Computed values

HfMoCo2Si2 (Pmn21) was studied in DFT-PBEsol (remark: doubtful: it includes the strain energy of another functional's geometry), where its formation energy equals -0.7 eV/atom.

WN (No. 194) ((0001) plane strained biaxially by +1.5%) was studied in DFT-PBEsol, where its volume equals 10 Å³/atom. Experimentally, unstrained WN (P-6m2) has a volume of 10.23 Å³/atom (diffraction).

Within PW91, SrPbF4 (No. 123) is found to have a volume of 17 Å³/atom.

NaFeO2 (No. 12) ((100)-plane biaxial strain: +1%, cell clamped out of plane) was studied in WC+U, where its magnetic moment equals 0.0 μB/atom. As measured, unstrained NaFeO2 (R-3m) has a saturation moment per atom of 1.25 μB (in a saturating field, pulsed-field magnetization to 25 T).

Within rev-vdW-DF2, GeSSe (No. 156) (remark: without LO-TO splitting) is found to have a highest zone-center phonon of 331 cm-1.

Cd2HgTe3 (C222) (+3% biaxial strain in the (001) plane) was studied in PET-OMAD-S (machine-learned potential), where its volume equals 35 Å³/atom.

Within PET-OMat-S (machine-learned potential), NaAgB2Te4 (No. 97) (remark: without LO-TO splitting) is found to have a highest zone-center phonon of 608 cm-1.

TiSnSi2O8 (No. 47) was studied in DFT-PBE, where its formation energy equals -2.4 eV/atom.

Within DFT-PBEsol, K3Mo2OBr10 (No. 139) is found to have a magnetic moment of 0.2 μB/atom.

BaSnO2Se (P4/mmm) was studied in DFT-PBEsol, where its volume equals 19 Å³/atom.

Within DFT (LDA), coloradoite (HgTe) (uniaxial [110] strain of -0.8%) (remark: without LO-TO splitting) is found to have a highest zone-center phonon of 120 cm-1. When HgTe (zinc blende, F-43m) is measured, the highest zone-centre phonon is 116 cm⁻¹ (film, 1.5 K, resonant Raman scattering).

Within MS2, Ba3Mg2Ta3Sb10 (No. 38) (remark: doubtful: it includes the strain energy of another functional's geometry) is found to have a formation energy of -0.1 eV/atom.

Within MACE-MPA-0 (machine-learned potential), Mg6O5S (No. 10) (uniaxial [010] strain of -1.5%) is found to have an energy relative to the unstrained cell of 1.585 meV/atom and a uniaxial stress, positive in tension of -3.131 GPa.

GeSiN2O (No. 8) was studied in DFT-PBEsol, where its calculated smallest direct gap equals 3.382 eV.

Within DFT-PBEsol, YSc2N3 (No. 164) is found to have a volume of 12 Å³/atom.

Within PBE+D3(BJ), TaVSe5 (Pm) (+2% biaxial strain in the (001) plane, other dimensions held) is found to have a mean distance to the nearest neighbour of 2.316 Å, a shortest distance from V to its first shell of neighbours of 2.205 Å and a longest distance from V to its first shell of neighbours of 2.351 Å.